DFT results

compound  symmetry  system  method  remark  result  observed
Cs1 Cu1 S4 Y2  Cmcm  -  DFT-PBE  -  CBM effective mass 0.68 mₑ  -
Bi2 In1 O6 Sc1  R-3  -  DFT-PBEsol  -  theoretical density 7.834 g/cm^3; average distance from each atom to its closest neighbor 2.171 Å; lattice parameter a 5.785 Å; c lattice constant 14.78 Å; In-site bond length averaged over the 6 nearest neighbours 2.174 Å  -
Ba1 Cl1 Sb1 Sr1  P4/mmm  -  DFT-PBEsol  -  elastic constant C44 10.16 GPa; polycrystalline Poisson's ratio ν (Hill average) 0.262; longitudinal sound velocity vl (polycrystalline) 3.489 km s⁻¹; vt (polycrystal) 1.983 km s⁻¹; Debye temperature from elastic constants 199.8 K  -
ordered In0.5Ga0.5P0.75Sb0.25  Cmm2  Imm2 order  PET-OMat-S+D3(BJ) (machine-learned potential)  -  total-energy difference E − E(ordered Amm2) -3.115 meV/atom  -
BAl5N5P  P3m1  +1.6% uniaxial strain along [0001]  DFT (LDA)  doubtful  CBM effective mass 0.66 mₑ  -
B2 TiRh  Pm-3m  -  revPBE  -  average DOS within approximately ±0.2 eV of the Fermi level 1.498 states/eV per atom; relative total energy (P-6m2 phase taken as zero) -260.9 meV/atom  -
Cl2 H4 Mn1 O2  C2/m  -  DFT-PBEsol  not the ground state  Debye temperature from elastic constants 236.7 K  -
ordered In0.75Ga0.25Se  Cmmm  -  DFT-r2SCAN  -  average DOS within approximately ±0.2 eV of the Fermi level 0.360 states/eV per atom  -
CoNi4Si10  I4/m  at 5 GPa  DFT (LDA)  -  cell volume per atom 12 Å3/atom  -
FeCl2  C2/m  -  DFT-PBEsol  not the ground state  maximum atom-resolved spin moment 3.363 μB  FeCl2 (R-3m): ordered moment 4.2 μB (for Fe, 4.2 K)
Ba1 Ge2 Zr1  Pmn2_1  -  DFT (LDA)  -  computed bandgap energy 0.0 eV  -
ordered Sn0.2Si0.8C  I-4m2  -  GFN1-xTB (tight binding)  -  CBM effective mass 0.44 mₑ  -
O2 Ti1  Fd-3m  -  LAK  -  cell volume per atom 25 Å3/atom  O2 Ti1 (P42/mnm): volume 10.41 Å³/atom (diffraction)
Zr3TiN4  P4/mmm  +1.5% biaxial strain in the (001) plane  PET-MAD-S 1.6 (machine-learned potential)  -  cell volume per atom 12 Å3/atom  -
Ge1 Se6 Si1 Sn1  P2  -0.8% biaxial strain in the (100) plane  DFT-PBEsol  -  strain energy per atom 0.492 meV/atom; mean in-plane stress σ∥ (positive = tensile) -0.267 GPa  -
Ni8 Pd3 Pt1  C2/m  -  DFT-PBE  -  average DOS within approximately ±0.4 eV of the Fermi level 1.480 states/eV per atom; spin polarization near the Fermi level -59.32 %; maximum atom-resolved spin moment 0.746 μB  -